DFT results

| compound | space group | system | functional | remark | result | experiment |
|---|---|---|---|---|---|---|
| GaAlBP<sub>3</sub> | P3m1 | pressure: 8 GPa | r2SCAN meta-GGA | - | change in cell volume -6.675 % | - |
| BAl<sub>4</sub>SbAs<sub>4</sub> | Imm2 | pressure: 6 GPa | GGA-PBEsol | doubtful | static relative permittivity 11.8 | - |
| BaLu<sub>2</sub>Se<sub>4</sub> | Fd-3m | - | MS0 | - | V/N 32.5 Å^3/atom | BaLu2Se4 (Pnma): volume 27.54 Å³/atom (293 K, diffraction) |
| TaMoIr<sub>2</sub> | I-4m2 | - | rev-vdW-DF2 | - | near-Fermi-level density of states (DOS, window half-width ≈ 0.2 eV) 0.898 states/eV per atom; Fermi velocity averaged over the Fermi surface 4.046 10⁵ m/s | - |
| Mg<sub>7</sub>Zn | Fm-3m | - | HSE06 hybrid DFT | doubtful: the k-mesh, or the interpolation on it, may be too coarse | near-Fermi-level density of states (DOS, window half-width ≈ 0.2 eV) 0.413 states/eV per atom | - |
| YLiSTe | R-3m | - | HSE12 | - | elastic stiffness constant C<sub>13</sub> 32.87 GPa; elastic stiffness constant C<sub>33</sub> 77.64 GPa; elastic stiffness constant C<sub>44</sub> 27.49 GPa; Voigt-Reuss-Hill Poisson ratio ν<sub>VRH</sub> 0.316; longitudinal wave speed c<sub>L</sub> in a polycrystal 4.267 km s⁻¹; transverse wave speed c<sub>T</sub> in a polycrystalline solid 2.212 km s⁻¹ | - |
| O8 P2 Sr1 Ti1 | #147 | - | GGA-PBEsol | without LO-TO splitting | ω<sub>max</sub>(Γ) 1171 1/cm | - |
| BaPbMgO2Br2 | Cm | - | r²SCAN+rVV10 | - | formation energy from the elements -2.26 eV/atom | - |
| Bi<sub>2</sub>AsSe<sub>2</sub> | C2/m | - | GGA-PBEsol | - | formation energy from the elements -0.22 eV/atom | - |
| BaZnGa<sub>2</sub>Al | I-4m2 | - | GGA-PBEsol | - | B<sub>0</sub> 58 GPa | - |
| TaVIr<sub>2</sub> | I-4m2 | - | r2SCAN meta-GGA | without LO-TO splitting | ω<sub>max</sub>(Γ) 276 1/cm | - |
| Ba<sub>3</sub>Y | Cmmm | - | r²SCAN+SOC | - | V/N 52.7 Å^3/atom | - |